## NbB2 (niobium diboride) (space group R-3m)
DFT (r2SCAN) results
enthalpy of formation: -0.68 eV atom⁻¹
lab value: NbB2 (P6/mmm): formation enthalpy -180 kJ/mol (give or take 0.016, one of five measurements, from −0.60 to −0.85 eV, at 298 K)

## PtSnO4 (platinum tin oxide) (space group Pmn2_1)
DFT (r2SCAN) results
enthalpy of formation: -1.16 eV atom⁻¹

## MgGa2Se4 (space group R-3m)
r²SCAN+rVV10 results
enthalpy of formation: -0.91 eV atom⁻¹

## BaNd2MnSeS4 (space group Pnma)
DFT (r2SCAN) results
enthalpy of formation: -2.09 eV atom⁻¹

## RhPS (space group Pbca)
r²SCAN+rVV10 results
enthalpy of formation: -0.86 eV atom⁻¹

## tetragonal bismuth oxyiodide (space group P4/nmm)
DFT (r2SCAN) results
enthalpy of formation: -1.05 eV atom⁻¹

## Pd5Au2O8 (palladium gold oxide) (space group Cc), ISPIN = 1
DFT (r2SCAN) results
enthalpy of formation: -0.42 eV atom⁻¹

## Hf(TeO3)2 (space group R-3)
r²SCAN+rVV10 results
enthalpy of formation: -1.94 eV atom⁻¹